DFT results

## Ni₁₂Zn₉Sn₂Ge in Pmmm, no. 47
r²SCAN results
ΔHf: -0.2 eV/atom

## Rb₄Mo₁₄N₂₁ in P6̄, no. 174
r²SCAN results
ΔHf: -0.5 eV/atom

## LiPtSc₆I₁₂ in R3̄, no. 148, (31̄2̄1) facet
r²SCAN+rVV10 results
remark: may be polar
surface formation energy: 0.3 J/m^2

## nickel dinitrate in P2₁/c, no. 14, (101) facet
r²SCAN+U+rVV10 results
surface formation energy: 0.5 J/m^2

## Th₄Ge₃Bi in Pm3̄m, no. 221
r²SCAN+rVV10 results
computed energy gap: 0.0 eV

## Ti₃AlGeSi₄ in Cmc2₁, no. 36, (011) facet
r²SCAN results
surface formation energy: 1.7 J/m^2

## TiPtGa in P6₃/mmc, no. 194, (0001) facet
the study of adsorption in BEEF-vdW (on RPBE's structures) results
BEEF-vdW ensemble uncertainty in the C adsorption energy: 0.24 eV

## Mg₅O₄F₂ in P3̄m1, no. 164, Br atom occupying an O lattice site (Br_O)
the study of a defect in HSE06 (with r²SCAN+rVV10's lattice and size correction) results
Br donor level below the conduction band minimum (HSE06): 1.25 eV
acceptor transition level of the defect above the valence band maximum (HSE06): 6.07 eV
HSE06 depth of the defect's deepest level from the nearer band edge: 1.25 eV

## beta-PbO in Pbcm
r²SCAN results
ε_elec from r2SCAN: 5.69

## AlWO₄ in P2₁/c, no. 14
r²SCAN+U results
volume: 10 Å³ per atom
experiment: AlWO4 (C2/m): volume 9.78 Å³/atom (diffraction)

## AgMg₃GaTe₅ in C222, no. 21
HSE06 results
computed energy gap: 1.8 eV

## Zr₅Pd₅Cu₂Au₈ in P2/c, no. 13, (010) facet
RPBE results
H adsorption energy (RPBE): -0.17 eV

## ScZr₂Ni₂ in C2/m, no. 12, (203̄) facet, non-spin-polarized
r²SCAN results
surface formation energy: 1.7 J/m^2

## WNiBe in Imma, no. 74
r²SCAN results
G: 153 GPa
modulus of elasticity: 383 GPa

## Nb₄Rh₁₇Te₄ in Cm, no. 8, (100) facet
r²SCAN results
r2SCAN energy change on adsorption of H₂O without dissociation: -0.29 eV

## ZnV2O4 in I41/a
r²SCAN+U results
incompressibility: 188 GPa

## Pd3Pb in Pm-3m, (111) surface
r²SCAN results
remark: on (111), with the saddle 0.42 eV below the gas
r2SCAN H₂S(g) dissociative chemisorption barrier: 0.00 eV

## AgCd₂InS₄ in Cmmm, no. 65, neutral Ag vacancy (V_Ag), Ag-rich
r²SCAN+rVV10 results
energy of formation: 0.5 eV

## Sc₂Hf₃Ir₃Cu₂Sn₂Sb₃ in P3m1, no. 156
r²SCAN results
total magnetic moment per atom: 0.0 Bohr magnetons per atom

## TiHg₂ in I4/mmm, no. 139, (001) facet
r²SCAN results
surface formation energy: 0.7 J/m^2

## Hf₂C in R3̄m, no. 166
r²SCAN+D4 results
volume: 16 Å³ per atom

## palladium(IV) fluoride in Fdd2, no. 43, O atom occupying a F lattice site (O_F)
r²SCAN+rVV10, against HSE06's band edges results
donor CTL below the CB minimum: 2.33 eV
acceptor level position above Ev: 2.56 eV
deepest defect energy level (above the VBM or below the CBM, whichever is closer): 0.65 eV
acceptor-related emission peak energy: 2.41 eV
classical barrier for nonradiative carrier capture: 10.19 eV

## NiZr3Te6 in P-31m
r²SCAN results
largest atomic magnetic moment: 0.76 μ_B
Js: 0.03 T
magnitude of the spin polarisation of the Fermi-level density of states: 36 %
energetic preference for ferromagnetism over the lowest-lying alternative ordering: 9 meV per magnetic atom

## Sr₃CaCu₉Zn₁₂N₃ in P4mm, no. 99
r²SCAN results
mass density: 6.65 g/cc
energy above the lowest-energy combination of other phases: 78 meV/atom
cohesive energy: 2.90 eV/atom
density of states at the Fermi level: 0.28 per eV per atom